Computed values

VNb2 (I4/mmm) | HISS | atomic volume 16.3 A^3/atom
Mo₂RhNi (P4/mmm) | GGA-PBEsol | atomic volume 13.5 A^3/atom
CaAu₂In (Fm3̄m) | r²SCAN | atomic volume 21.4 A^3/atom
YFBr₂ (P6₃/mmc) | LDA | atomic volume 22.2 A^3/atom
YHfZn₂ (P4/mmm) | GGA-PBEsol | atomic volume 19.4 A^3/atom
Zn₃HgSn₈ (Pm3̄m) | r2SCAN+SOC | atomic volume 25.9 A^3/atom
V5Ag (Cmmm) | optB88-vdW | atomic volume 14.0 A^3/atom
Sr3OS2 (P-3m1) | SevenNet-l3i5 (machine-learned potential) | atomic volume 24.1 A^3/atom
MgHfFe₄ (F4̄3m) | GGA-PBEsol | atomic volume 13.0 A^3/atom
SbNS2F6 (C2/m), at 3 GPa | PBEsol+D3(BJ) | atomic volume 13.9 A^3/atom
Ba2STe (R-3m) | GGA-PBEsol | atomic volume 36.4 A^3/atom
Nb₂Ni₃Co (R3̄m), at 2.5 GPa | HSE06 | atomic volume 12.4 A^3/atom
Ti₆Nb₄CoPd (I4/mmm) | MS0 | atomic volume 16.2 A^3/atom
Lu₃BiO₃ (C2/m) | GGA-PBEsol | atomic volume 17.3 A^3/atom
Cd₃Hg₂S₂Te₃ (Imm2) | HSE06 | atomic volume 31.1 A^3/atom
Mo₂GaC (R3m) | r²SCAN | atomic volume 13.1 A^3/atom
AgZnGaS₃ (Cm) | HSE06 | atomic volume 21.2 A^3/atom
LiCuInAlS4 (I-4) | revPBE0 | atomic volume 20.9 A^3/atom
CoNiHg₂ (P4/mmm) | HSE06 (remark: not the ground state; doubtful) | atomic volume 16.2 A^3/atom
Cs₂Na₃H₅ (C2/m) | r²SCAN | atomic volume 20.6 A^3/atom
2H delafossite silver aluminium oxide, +1.5% biaxial strain in the (11-20) plane | r2SCAN+D3(BJ) | atomic volume 11.1 A^3/atom [experiment: unstrained AgAlO2 (P63/mmc): volume 11.09 Å³/atom (diffraction)]
Li₂LaS₃ (P3̄m1) | r²SCAN | atomic volume 21.0 A^3/atom
Cu₂HgSiSe₄ (I4̄2m) | HSE06 | atomic volume 22.8 A^3/atom
Li₂MgCdAs₂ (P4̄m2) | GGA-PBEsol | atomic volume 19.8 A^3/atom